* NiAs-type baria: HSE06 hybrid DFT high-frequency dielectric constant 3.89, optical index n 1.97, n_max − n_min 0.040, normal-incidence reflectance below the band gap 0.107, electronic contribution to the polarizability 4.81 Å³ per formula unit; vs experimental value: BaO (Fm-3m): electronic permittivity = 3.9 (from n squared); BaO (cubic, Fm-3m): refractive index = 1.9841 (single crystal, at 589 nm, 298 K)
* Cu5YBa2S6 (No. 12): r2SCAN meta-GGA high-frequency dielectric constant 7.25, ionic contribution to the dielectric constant 7.90, optical index n 2.69, n_max − n_min 0.150, normal-incidence reflectance below the band gap 0.210, electronic contribution to the polarizability 45.5 Å³ per formula unit
* PdCa6O8 (No. 225): r2SCAN meta-GGA high-frequency dielectric constant 3.83, ionic contribution to the dielectric constant 7.20, optical index n 1.96, n_max − n_min 0.000, normal-incidence reflectance below the band gap 0.105, electronic contribution to the polarizability 24.4 Å³ per formula unit
* CaLiP3O9 (No. 2): r2SCAN meta-GGA high-frequency dielectric constant 2.56, ionic contribution to the dielectric constant 4.07, optical index n 1.60, n_max − n_min 0.028, normal-incidence reflectance below the band gap 0.053, electronic contribution to the polarizability 13.5 Å³ per formula unit
* GaZr2P3O12 (No. 167): r2SCAN meta-GGA (remark: has imaginary modes) high-frequency dielectric constant 3.14, optical index n 1.77, n_max − n_min 0.063, normal-incidence reflectance below the band gap 0.077, electronic contribution to the polarizability 26.4 Å³ per formula unit, largest ω_LO among the polar modes 1228 1/cm
* Ba2TeF2 (No. 139): HSE06 hybrid DFT high-frequency dielectric constant 4.08, optical index n 2.02, n_max − n_min 0.204, normal-incidence reflectance below the band gap 0.114, electronic contribution to the polarizability 16.0 Å³ per formula unit
* molybdenum(IV) telluride (MoTe2) (No. 187): r2SCAN and r2SCAN+rVV10 high-frequency dielectric constant 14.4, ionic contribution to the dielectric constant 1.05, optical index n 3.80, n_max − n_min 1.604, normal-incidence reflectance below the band gap 0.340, electronic contribution to the polarizability 15.5 Å³ per formula unit; vs experimental value: MoTe2 (2H, P63/mmc): electronic permittivity = 8.4 (along c, 77 K, derived from reflectance at 1.6 um, liquid-nitrogen temperature), refractive index = 4.9 (single crystal, in the basal plane, 77 K, long-wavelength limit, n-type); MoTe2 (P63/mmc): size of the birefringence = 1.54 (roughly, negative, for light of 1,550 nm, by spectroscopic ellipsometry, on exfoliated multilayer flakes)
* mercuric tellurite (HgTeO3) (No. 2): HSE06 hybrid DFT high-frequency dielectric constant 4.40, optical index n 2.10, n_max − n_min 0.050, normal-incidence reflectance below the band gap 0.126, electronic contribution to the polarizability 10.1 Å³ per formula unit
* sulvanite-type copper niobium selenide: HSE06 hybrid DFT high-frequency dielectric constant 6.25, optical index n 2.50, n_max − n_min 0.000, normal-incidence reflectance below the band gap 0.184, electronic contribution to the polarizability 27.6 Å³ per formula unit
* Hf2Y2O5Se2 (No. 139): HSE06 hybrid DFT high-frequency dielectric constant 4.99, optical index n 2.23, n_max − n_min 0.102, normal-incidence reflectance below the band gap 0.146, electronic contribution to the polarizability 25.8 Å³ per formula unit
* Nd2As4O9 (No. 2): HSE06 hybrid DFT high-frequency dielectric constant 3.59, optical index n 1.89, n_max − n_min 0.068, normal-incidence reflectance below the band gap 0.096, electronic contribution to the polarizability 26.4 Å³ per formula unit
* CrLaTeO6 (No. 163): r2SCAN+U and HSE06 high-frequency dielectric constant 3.76, ionic contribution to the dielectric constant 9.74, optical index n 1.94, n_max − n_min 0.116, normal-incidence reflectance below the band gap 0.102, electronic contribution to the polarizability 13.8 Å³ per formula unit
* TeSe2O6 (No. 146): r2SCAN and r2SCAN+rVV10 (remark: has imaginary modes) high-frequency dielectric constant 4.92, optical index n 2.22, n_max − n_min 0.361, normal-incidence reflectance below the band gap 0.143, electronic contribution to the polarizability 18.7 Å³ per formula unit, largest ω_LO among the polar modes 803 1/cm
* AuCrS2 (R-3m): PBEsol+U high-frequency dielectric constant 10.7, ionic contribution to the dielectric constant 0.72, optical index n 3.27, n_max − n_min 0.226, normal-incidence reflectance below the band gap 0.283, electronic contribution to the polarizability 13.8 Å³ per formula unit
* MnBi3O7 (No. 6): HSE06 hybrid DFT high-frequency dielectric constant 7.02, optical index n 2.65, n_max − n_min 0.091, normal-incidence reflectance below the band gap 0.204, electronic contribution to the polarizability 24.3 Å³ per formula unit
* AlCu2BiSe4 (No. 121): HSE06 hybrid DFT high-frequency dielectric constant 8.55, optical index n 2.92, n_max − n_min 0.270, normal-incidence reflectance below the band gap 0.240, electronic contribution to the polarizability 33.0 Å³ per formula unit